{"formula": "cubic AlB3P4", "sg": "P-43m", "xc": "DFT-HSE06", "theoretical smallest direct gap [eV]": 1.622}
{"formula": "tetragonal PbTiO3", "sg": "P4mm", "xc": "HSE03", "theoretical smallest direct gap [eV]": 3.714}
{"formula": "rhombohedral Mg2AsCl", "sg": "R3m", "case": "+1.5% axial strain in the [0001] direction", "xc": "HSEsol", "theoretical smallest direct gap [eV]": 0.536}
{"formula": "MgCdHgSe3", "sg": "P3m1", "xc": "DFT-HSE06", "theoretical smallest direct gap [eV]": 1.151}
{"formula": "trigonal MoCrS2Se2", "sg": "P3m1", "case": "(0001) biaxial strain, ε = -2.4%", "xc": "HSE03", "theoretical smallest direct gap [eV]": 1.129}
{"formula": "Mg5Cd3S8", "sg": "P-4", "xc": "DFT-HSE06", "theoretical smallest direct gap [eV]": 3.591}
{"formula": "rutile SnO2", "sg": "P42/mnm", "xc": "WC", "theoretical smallest direct gap [eV]": 0.930, "observed": "band gap = 3.5 eV (approximate)"}
{"formula": "molybdenum(IV) telluride", "case": "isolated sheet, biaxial strain ε∥ = +0.5%", "xc": "MS2", "theoretical smallest direct gap [eV]": 1.196}
{"formula": "monoclinic Ga5AlP6", "sg": "Cm", "xc": "GW (G0W0 from PBE)", "theoretical smallest direct gap [eV]": 2.545}
{"formula": "monoclinic Sc2Cd3SnO8", "sg": "Cm", "xc": "DFT-PBEsol", "theoretical smallest direct gap [eV]": 1.198}
{"formula": "trigonal SrCd2As2", "sg": "P-3m1", "case": "+3% axial strain in the [1-100] direction", "xc": "r²SCANh", "theoretical smallest direct gap [eV]": 1.081}
{"formula": "tetragonal NaLiB2O4", "sg": "I-4", "xc": "PBE+D3(BJ)", "remark": "doubtful: the cell isn't fully relaxed", "theoretical smallest direct gap [eV]": 6.975}
{"formula": "tetragonal Ba2TiSnO6", "sg": "P4/mmm", "case": "(110) biaxial strain, ε = -2%", "xc": "GLLB-SC", "theoretical smallest direct gap [eV]": 3.885}
{"formula": "W3S4Se2", "case": "sheet, +3% uniaxial strain along a shortest lattice vector", "xc": "GLLB-SC", "theoretical smallest direct gap [eV]": 2.275}
{"formula": "orthorhombic Sn2ZrSiO6", "sg": "Amm2", "case": "in the unit cell of Ge2ZrSiO6", "xc": "DFT-PBEsol", "theoretical smallest direct gap [eV]": 1.813}
{"formula": "trigonal HfSnO4", "sg": "P-3m1", "case": "(0001) biaxial strain, ε = +2%", "xc": "DFT (LDA)", "theoretical smallest direct gap [eV]": 1.798}
{"formula": "trigonal CaBe2N2", "sg": "P-3m1", "xc": "rSCAN", "theoretical smallest direct gap [eV]": 3.402}
{"formula": "h-BN", "sg": "P63/mmc", "case": "-2.4% uniaxial strain along [11-20]", "xc": "DFT (LDA)", "theoretical smallest direct gap [eV]": 3.430, "observed": "BN (hexagonal (layered), P63/mmc): smallest direct gap = 6.42 eV (film, 300 K, photocurrent excitation spectroscopy)"}
{"formula": "WMoO4", "case": "isolated sheet", "xc": "DFT-HSE06", "theoretical smallest direct gap [eV]": 2.514}
{"formula": "trigonal BeCdNCl", "sg": "P3m1", "xc": "HSE06@PBE", "theoretical smallest direct gap [eV]": 1.512}
{"formula": "rhombohedral magnesium hafnate", "sg": "R3c", "xc": "DFT-PBEsol", "theoretical smallest direct gap [eV]": 5.075}
{"formula": "LuScAl2O6", "sg": "I-42m", "xc": "DFT-PBE", "theoretical smallest direct gap [eV]": 3.140}
{"formula": "orthorhombic SnGeO4", "sg": "Cmmm", "case": "(001) biaxial strain, ε = -1%", "xc": "GW (G0W0 from PBE)", "theoretical smallest direct gap [eV]": 2.791}
{"formula": "tetragonal SnGeS4", "sg": "I-4", "case": "+2.4% strain along the [100] axis, no transverse cell relaxation", "xc": "PBE0@PBE", "theoretical smallest direct gap [eV]": 3.807}
{"formula": "delafossite copper indium oxide", "xc": "AM05", "theoretical smallest direct gap [eV]": 0.590}
{"formula": "orthorhombic caesium lead bromide", "sg": "Amm2", "xc": "HSE06@PBE", "theoretical smallest direct gap [eV]": 2.332}
{"formula": "trigonal GeBi4Te7", "sg": "P-3m1", "case": "under +6.75% shear between [1-100] and [0001]", "xc": "PBE0", "remark": "doubtful: the step to a band edge, which was taken from another method's bands, may not hold here", "theoretical smallest direct gap [eV]": 1.195, "observed": "unstrained GeBi4Te7 (P-3m1): band gap = 0.22 eV (0 K, intrinsic conductivity against temperature)"}
{"formula": "monoclinic GeSi5N8", "sg": "Pm", "case": "under +1.12% shear between [001] and [010]", "xc": "PBE0@PBE", "theoretical smallest direct gap [eV]": 6.375}
{"formula": "tetragonal InBa2NbO6", "sg": "P4/mmm", "xc": "PBE0", "theoretical smallest direct gap [eV]": 3.485}
{"formula": "monoclinic Li6S2HI", "sg": "C2", "xc": "HSEsol", "theoretical smallest direct gap [eV]": 4.700}
{"formula": "rutile germanium(IV) oxide", "sg": "P4_2/mnm", "case": "at p = 12 GPa", "xc": "HSE06@PBE", "theoretical smallest direct gap [eV]": 4.394, "observed": "GeO2 (rutile, P42/mnm) at ambient pressure: band gap = 4.68 eV (10 K, optical absorption)"}
{"formula": "Sn2Ge3S2Te3", "sg": "Cm", "case": "-0.8% uniaxial strain along [010]", "xc": "DFT-PBEsol", "theoretical smallest direct gap [eV]": 0.193}